Calculated properties

Compound; Space group; Functional; Result; experimental value
Si: silicon with 1 C, 1 O, 1 Si and 1 H added, structure 704426; -; PBEsol; energy relative to the starting structure -0.16 eV; -
LiPd; P-6m2, No. 187; PBE; "theoretical density 6.67 g/cm³; energy relative to competing phases -106 meV/atom; atomisation energy per atom 3.10 eV per atom; D(EF) 0.31 per eV per atom"; -
As6Be4Ca3Zn2; C2/m, No. 12; r2SCAN+rVV10; heat of formation -0.77 eV per atom; -
LiPN2; I-42d; r²SCAN; "theoretical density 2.95 g/cm³; atomisation energy per atom 4.60 eV per atom"; -
H|Si2|H at −1% strain with 20×10¹² holes per cm²; -; LDA (rigid bands); "ΔEg (Stark) -5 meV; V_gate -1.92 V; capacitance-equivalent thickness t_CET 1.67 nm"; -
Ru: the Ru(0001) surface with 1 C, 1 Ru and 3 H added, structure 9cf69e; -; PBEsol; energy relative to the starting structure -0.03 eV; -
elpasolite cesium sodium lanthanum chloride; Fm-3m, No. 225; r2SCAN+rVV10; heat of formation -2.53 eV per atom; formation enthalpy -2391 kJ/mol (ideal cryolite (elpasolite), cubic, single crystal, 298 K, solution calorimetry with thermochemical cycle)
LiTi2(PO4)3; R-3c; DD-r2SCANH; calculated energy gap 5.68 eV; -